With r²SCAN, we obtain for TiMoC₂ [P6₃/mmc, no. 194] a calculated E_gap of 0.0 eV.
When Gd2O3 (bixbyite, Ia-3) is measured, the band gap is 5.3 eV. Calculations on hexagonal Gd2O3 [P-3m1] with HSE06 yield a calculated E_gap of 5.6 eV.
With r²SCANh, we obtain for TlCu7In8S16 [P1] (no spin) a calculated E_gap of 1.0 eV.
As measured, LiCuIn2Se4 (alloy, I-42d) has a band gap of 1.5 eV. Calculations on LiCuIn₂Se₄ [I4̄, no. 82] with HSE06 yield a calculated E_gap of 1.6 eV.
Calculations on ordered Hf₀.₂₅Zr₀.₇₅O₂ [P1, no. 1] with r²SCAN yield a calculated E_gap of 4.4 eV.
With r²SCAN, we obtain for Y₃N₂ [R3̄m, no. 166] a calculated E_gap of 0.0 eV.
With DD-r²SCANH with spin-orbit coupling, we obtain for BaSb₂O₄ [C2/m, no. 12] a calculated E_gap of 5.2 eV.
With r²SCAN, we obtain for V₂Ru₃Be [P4/mmm, no. 123] a calculated E_gap of 0.0 eV.
Calculations on Cu2CdSiTe2Se2 [C2] with HSE06 yield a calculated E_gap of 1.4 eV.
Calculations on Mg₂HgS₃ [Cc, no. 9] with evGW0 yield a calculated E_gap of 3.5 eV.
With r²SCAN+rVV10, we obtain for Y₆PdTe₂ [Pnma, no. 62] a calculated E_gap of 0.0 eV.
With DD-r²SCANH with spin-orbit coupling, we obtain for AgNb3O8 [Ibam] a calculated E_gap of 3.1 eV.
Experimentally, Sr4Ti3O10 (I4/mmm) has a band gap of 3.39 eV (film, 49.3 nm, in the basal plane, ellipsometry and reflectivity). With r²SCANh, we obtain for Sr4Ti3O10 [I4/mmm] a calculated E_gap of 3.1 eV.
Calculations on Ni₂SiAs [Pbca, no. 61] with r²SCAN yield a calculated E_gap of 0.0 eV.
With r²SCAN, we obtain for Fe3B7O13I [R3c] a calculated E_gap of 1.2 eV.
With r²SCAN, we obtain for Mn₃Ga₉Si [P6₃/mmc, no. 194] (non-spin-polarized) a calculated E_gap of 0.0 eV.
With G0W0 with spin-orbit coupling, we obtain for BaHf(BO₃)₂ [R3̄, no. 148] a calculated E_gap of 7.7 eV.
With r²SCANh, we obtain for CuV2O6 [P-1] a calculated E_gap of 2.8 eV.
Calculations on V₆PtGa [Pm3̄, no. 200] with r²SCAN+rVV10 yield a calculated E_gap of 0.0 eV.
Calculations on LaBiOTe2 [P4/nmm] with HSE06 yield a calculated E_gap of 0.9 eV.
Calculations on InB₃O₆ [R3, no. 146] with DD-r²SCANH with spin-orbit coupling yield a calculated E_gap of 4.9 eV.
With HSE06, we obtain for La₃InTe₂ [Immm, no. 71] a calculated E_gap of 0.0 eV.
Calculations on CaPtCu [Imma, no. 74] with PBEsol yield a calculated E_gap of 0.0 eV.
With HSE06, we obtain for Tl₉HoTe₆ [I4/m, no. 87] (remark: 4f levels left out) a calculated E_gap of 0.8 eV.